Computed values

formula & space group & system & method & remark & result & observed \\
\hline
Ta2NbSe6H3 & Cm, #8 & - & rev-vdW-DF2 & - & average volume per atom 17 Å³ per atom & - \\
α-cristobalite SiO2 & P41212 & +0.5% biaxial strain in the (001) plane & DFT (r2SCAN) & - & average volume per atom 15 Å³ per atom & unstrained SiO2 (P41212): volume = 14.40 Å³/atom (338 K, diffraction) \\
MnFe2Ni & I4/mmm, #139 & (001)-plane biaxial strain: +2% & DFT (PBEsol) & doubtful & calculated band gap E_g 0.0 eV & - \\
zinc-blende beryllium selenide & F-43m, #216 & - & HSE06+BSE & - & real part of the complex refractive index at 589 nm with excitonic effects 2.644 & - \\
TaRh2Zn & I4/mmm, #139 & - & DFT (PBEsol) & - & second-order elastic constant C13 215.2 GPa; second-order elastic constant C33 327.3 GPa; second-order elastic constant C44 119.6 GPa; VRH Poisson's ratio 0.334; longitudinal wave speed c_L in a polycrystal 5.262 km/s; polycrystalline shear wave velocity 2.628 km/s & - \\
RbLiO & P4/nmm, #129 & - & DFT (PBEsol) & - & lowest zone-center optical phonon frequency (negative if imaginary) 60.43 cm-1; lattice thermal conductivity at 300 K, averaged over x, y and z 4.041 W m⁻¹ K⁻¹; κ_L perpendicular to c at 300 K 5.937 W m⁻¹ K⁻¹; direction-averaged lattice contribution to the thermal conductivity at 300 K with every element isotopically pure 4.073 W m⁻¹ K⁻¹ & - \\
ScAuGe & P63mc, #186 & uniaxial strain ∥ [11-20]: -0.5% & MACE-MPA-0 (machine-learned potential) & - & average volume per atom 19 Å³ per atom & unstrained ScAuGe (P63mc): volume = 18.34 Å³/atom (diffraction) \\
YAu2As2 & P-3m1, #164 & - & PET-OMat-S (machine-learned potential) & - & ΔH_f -0.5 eV atom⁻¹ & - \\